Calculated properties

| Compound | Space group | System | experiment | Functional | Remark | Result |
|---|---|---|---|---|---|---|
| NiRuAl3 | Cmme | superlattice period 2 + 2 | - | DFT-r2SCAN | - | average distance from Ni to its 14 nearest neighbors 2.728 Å |
| PtAg3 | Pm-3m | - | - | RPA@r2SCAN | - | formation energy 0.00 eV per atom |
| Cr8InGa | P4/m | 1 + 1 superlattice | - | DFT-PBEsol | not the ground state; doubtful | calculated VBM–CBM gap 0.00 eV |
| MnCo3Ga4 | P4/mmm | - | - | MS2 | - | D(E) averaged from about 0.4 eV below to about 0.4 eV above E_F 0.389 states/eV per atom; DOS spin polarization near E_F -0.44 %; maximum local spin moment 2.360 Bohr magnetons |
| B19 TiAu | - | - | TiAu (Pm-3m): volume = 17.23 Å³/atom (diffraction) | DFT-r2SCAN | doubtful | volume 16.9 Å3/atom |
| Sc3PS2 | Immm | - | - | DFT (LDA) | - | D(E) averaged from about 0.4 eV below to about 0.4 eV above E_F 0.439 states/eV per atom |
| Pt2Pd2Ni2AlGa | Pmmm | superlattice period 1 + 1 | - | DFT-HSE06 | - | magnetic moment 0.23 μB/atom |
| NdCd | Pm-3m | - | - | DFT-HSE06 | - | calculated VBM–CBM gap 0.00 eV |
| HgGeSe | Pmmn | - | - | DFT-PBEsol | - | formation energy -0.11 eV per atom |
| YLu | P-6m2 | superlattice period 1 + 1 | - | DFT-HSE06 | - | formation energy 0.00 eV per atom |
| Co2Al2Ga | P-3m1 | - | - | SevenNet-l3i5 (machine-learned potential) | - | formation energy -0.49 eV per atom |
| ReMoB2 | P2/c | superlattice period 2 + 2 | - | DFT-PBEsol | - | formation energy -0.35 eV per atom |
| Ta2NbMo3 | C2/m | - | - | PET-MAD-S 1.6 (machine-learned potential) | - | arithmetic mean of the Voigt and Reuss shear moduli 73.85 GPa; Hill-averaged Young's modulus 191.8 GPa; ν_VRH 0.299; polycrystalline P-wave velocity 4.591 km/s; polycrystalline transverse sound velocity 2.459 km/s; elastic-constant Debye temperature T_D 319.1 K |
| SrPbH2O2ClBr | P3m1 | superlattice period 2 + 2 | - | DFT-HSE06 | - | calculated VBM–CBM gap 3.91 eV |
| Co2Cu3Pd3 | Pmmn | superlattice period 2 + 2 | - | EAM (force field) | - | bulk elastic modulus 151 GPa |
| ZrCr2Se | Cmcm | - | - | PBEsol+DMFT | not the ground state | calculated VBM–CBM gap 0.00 eV |